Calculated properties

- Mg1 S2 Sc1 (space group R-3m): DFT-PBEsol density of states within about 0.2 eV of the Fermi level 0.416 states/eV per atom, mean Fermi velocity 4.682 10⁵ m/s, shear modulus (Hill average) 57.34 GPa, Young's modulus (Hill average) 142.1 GPa, elastic constant C11 165.4 GPa, elastic constant C12 48.69 GPa
- A15 Nb3Ir, +1.2% biaxial strain in the (111) plane: DFT-HSE06 density of states within about 0.2 eV of the Fermi level 0.276 states/eV per atom
- FeHgO (space group C2/m), spins ferromagnetic: vdW-DF-C09 net magnetic moment 0.97 μB per atom
- Au1 Cu1 In2 Ni2 (space group Cmmm), -3% uniaxial strain along [001]: PET-OMAD-S (machine-learned potential) (remark: doubtful: it relaxed to a cell whose proportions differ from the given one's by over 8%) energy relative to the unstrained cell 7.890 meV/atom, uniaxial stress, positive in tension -4.858 GPa
- Bi1 Li1 O6 Sc2 (space group R3), R3 order with 75% unlike pairs: DFT (LDA) (remark: doubtful: it includes the strain energy of another functional's geometry) energy relative to the R3 order with 100% unlike pairs -25.30 meV/atom
- Nb1 S6 Sn2 (space group C2/m), +3% uniaxial strain along [001]: r2SCAN+D3(BJ) longest distance from Nb to its first shell of neighbours 2.501 Å, mean transverse strain -0.618 %
- NaNi2In2 (space group C2/m): DFT-HSE06 (remark: without LO-TO splitting) highest zone-center phonon frequency 254 cm⁻¹
- In1 N8 Sc1 Y6 (space group P2/m): TM (remark: doubtful: it includes the strain energy of another functional's geometry) formation energy -1.60 eV per atom
- Ti6O (space group P-31c), +1% biaxial strain in the (0001) plane: SevenNet-0 (machine-learned potential) volume 15.5 Å³ per atom [measured: unstrained Ti6O (P-31c): volume = 15.49 Å³/atom (diffraction)]
- Li5 P1 Se1 (space group P4/mmm), on the lattice of Li5PS: DFT-PBEsol mean electron effective mass 0.48 electron masses
- Sn8S5SeTe2 (space group P2/m): DFT-PBEsol volume 25.8 Å³ per atom
- Nb2 Ni1 S4 Se2 (space group C2/m): r2SCAN+D3(BJ) volume 19.6 Å³ per atom
- TlInCdGeS4 (space group I222): DFT-r2SCAN formation energy -0.54 eV per atom
- BaMg2La (space group Fm-3m): DFT-r2SCAN elastic constant C44 26.02 GPa, Poisson's ratio (Hill average) 0.253, longitudinal speed of sound in a polycrystal 3.402 km/s, transverse speed of sound in a polycrystal 1.957 km/s, elastic Debye temperature 195.8 K
- Al2 In1 N7 Sc4 (space group R-3m), at 4.5 GPa: MACE-MPA-0 (machine-learned potential) volume 10.7 Å³ per atom
- β-Fe2O3: MACE-MPA-0 (machine-learned potential) bulk modulus 165 GPa [measured: Fe2O3 (R-3c): bulk modulus = 227 GPa]
- Ba1 In2 O4 (space group R-3m), on the lattice of BaBi2O4: rev-vdW-DF2 mean electron effective mass 0.32 electron masses
- cubic Laves phase LaOs2: DFT-PBEsol density 15.35 g/cm³, mean distance to the nearest neighbour 2.864 Å, lattice constant a 7.661 Å, mean distance from the La site to its 16 nearest neighbours 3.211 Å [measured: a = 7.737 Å (C15)]
- PbI2, sheet, -0.5% biaxial strain in its plane: DFT (LDA) computed smallest direct gap 2.866 eV
- kesterite-type Cu2ZnGeS4: r2SCAN+D3(BJ) hole mass (harmonic mean over directions) 0.457 m_e
- Mn5Rh (space group Amm2): RPA@r2SCAN formation energy -0.03 eV per atom
- Sr3TiAl2O9 (space group P-3m1): DFT-r2SCAN lattice constant a 5.423 Å, lattice constant c 6.651 Å, density 4.987 g/cm³, mean distance to the nearest neighbour 2.065 Å, shortest distance from Sr to its first shell of neighbours 2.701 Å, longest distance from Sr to its first shell of neighbours 2.732 Å
- Ag1 Pt6 Zr1 (space group P4/mmm), +1.2% biaxial strain in the (001) plane: SCAN density of states within about 0.2 eV of the Fermi level 0.853 states/eV per atom
- ZnCdGe2P3As (space group P1): MACE-MPA-0 (machine-learned potential) volume 22.6 Å³ per atom